Benchmark for HfN (Fm-3m)

Lattice constant a: calculated: LDA 4.446 Å | expt.: 4.52 Å (experimental value quoted from Structure Reports); 4.512 Å (cubic, 298 K, X-ray diffraction)